## tetragonal Sr$_3$CoFe$_2$O$_6$ (P4/mmm, tetragonal)
SevenNet-l3i5 (machine-learned potential) results
remark: without LO-TO splitting
highest-frequency Γ mode without LO–TO splitting: 414 cm-1

## trigonal CoAgSn$_2$ (P-3m1, trigonal)
PBEsol results
remark: without LO-TO splitting
highest-frequency Γ mode without LO–TO splitting: 226 cm-1

## tetragonal ordered KTa$_{0.5}$Nb$_{0.5}$O$_3$ (P4/mmm, tetragonal), +1.5% uniaxial deformation along [100]
LDA results
remark: without LO-TO splitting
highest-frequency Γ mode without LO–TO splitting: 855 cm-1

## anatase TiO$_2$ (I4$_1$/amd, tetragonal), (001) biaxial strain, ε = -1.5%
PBEsol results
remark: without LO-TO splitting
highest-frequency Γ mode without LO–TO splitting: 657 cm-1
experiment: unstrained TiO2 (anatase, I41/amd): highest zone-centre phonon = 639 cm⁻¹ (powder, Raman)

## tetragonal LiAgIn$_2$Te$_4$ (I-4, tetragonal)
PBE+D3 results
remark: without LO-TO splitting
highest-frequency Γ mode without LO–TO splitting: 338 cm-1

## trigonal PdTe$_2$ (P-3m1, trigonal), at 1.5 gigapascals
PET-MAD-S 1.6 (machine-learned potential) results
remark: without LO-TO splitting
highest-frequency Γ mode without LO–TO splitting: 180 cm-1

## InTi2S4I (P4/mmm)
PBE results
remark: without LO-TO splitting
highest-frequency Γ mode without LO–TO splitting: 279 cm-1

## CoNiCu2 (Pmm2)
EAM (force field) results
remark: without LO-TO splitting
highest-frequency Γ mode without LO–TO splitting: 289 cm-1

## rhombohedral ordered Si$_{0.5}$Ge$_{0.5}$ (R3m, rhombohedral), (0001) biaxial strain, ε = +0.5%
GFN1-xTB (tight binding) results
remark: without LO-TO splitting
highest-frequency Γ mode without LO–TO splitting: 403 cm-1
experiment: Si0.5Ge0.5 (diamond-type random alloy, Fd-3m): highest zone-centre phonon = 490 cm⁻¹ (film, 300 K, Raman scattering)

## trigonal ordered HgS$_{0.5}$Te$_{0.5}$ (P3m1, trigonal)
Stillinger-Weber (force field) results
remark: without LO-TO splitting
highest-frequency Γ mode without LO–TO splitting: 329 cm-1

## rhombohedral ordered Sc$_{0.5}$In$_{0.5}$N (R-3m, rhombohedral), -2.25% uniaxial deformation along [0001], cell otherwise fixed
PBEsol results
remark: without LO-TO splitting
highest-frequency Γ mode without LO–TO splitting: 597 cm-1

## hexagonal VMo$_2$CrN$_4$ (P-6m2, hexagonal)
MACE-MPA-0 (machine-learned potential) results
remark: without LO-TO splitting
highest-frequency Γ mode without LO–TO splitting: 562 cm-1